First-principles data

Compound	Space group	System	Method	Calculated band-gap energy [eV]	experiment
HfLa$_2$MgO$_6$	R$\bar{3}$, No. 148	constrained to the MgLa$_2$GeO$_6$ lattice	DD-r²SCANH	7.3	-
LiCuIn2Te3Se	Cm, #8	-	evGW@r²SCAN	1.0	-
Ca$_3$Mg	Pm$\bar{3}$m, No. 221	-	DFT (PBEsol)	0.0	-
Cs$_3$NbO$_9$Ta$_2$	Cmmm, No. 65	-	DFT (PBEsol)	1.6	-
B$_4$Ni$_3$Rh$_3$Sc$_2$	Cmmm, No. 65	-	DFT (r2SCAN)	0.0	-
CoGeY	P4/nmm, No. 129	-	HSE12s	0.0	CoGeY (Pnma): band gap 0 eV (a metal, no gap)
ScCuOS	R-3m	-	evGW0@r²SCAN	2.6	-
Cu$_2$Ti	Cmcm, No. 63	-	r²SCAN+SOC	0.0	-
In$_2$Se$_6$Zn$_3$	R3, No. 146	-	hybrid DFT (HSE06)	1.9	-
Ga$_4$N$_3$Sb	Pm, No. 6	-	hybrid DFT (HSE06)	0.0	-
Ba$_2$GeO$_4$	I4/mmm, No. 139	+2% uniaxial strain parallel to [001]	TASK	4.0	-
SiW	P4/nmm, No. 129	-	hybrid DFT (HSE06)	0.0	-
Ag3Au3H4F2	Cm	-	HISS	1.3	-
CdMgS$_3$Zn	P6$_3$mc, No. 186	-	DFT (PBEsol)	1.7	-
As$_2$Nb$_5$P$_4$Ta	Imm2, No. 44	ε$_{biax}$ = -1% in the (001) plane	hybrid DFT (HSE06)	0.0	-
AsFLaPd	P4/nmm, No. 129	-	DFT (PBEsol)	0.0	-
zinc-blende CdS	-	-	r²SCAN+rVV10	1.5	band gap 2.42 eV (sphalerite, 298 K)
GaN$_3$Sc$_2$	I4/mmm, No. 139	ε$_{biax}$ = +1% in the (001) plane	DFT (r2SCAN)	0.8	-
ZnCdSe2	P3m1	2 + 2 superlattice	DFT (r2SCAN)	1.2	ZnCdSe2 (alloy, F-43m): band gap 2.1 eV (experimental value quoted from Adachi's 2009 compilation)
P$_2$Se$_3$	P$\bar{3}$m1, No. 164	-	rev-vdW-DF2	0.2	-
CuLiNaPS$_4$	I$\bar{4}$, No. 82	-	HSEsol	3.1	-
CdF2	P3m1	-	rVV10	2.5	CdF2 (Fm-3m): band gap 8.0 eV (approximate value)
S$_3$Zr	P2$_1$/m, No. 11	+0.75% uniaxial strain parallel to [100]	r²SCAN+D3(BJ)	1.5	unstrained S3Zr (P21/m): band gap 2.0 eV (roughly, at an unstated temperature)
Mo$_9$NbW$_2$	Immm, No. 71	ε$_{biax}$ = +1.5% in the (010) plane	AM05	0.0	-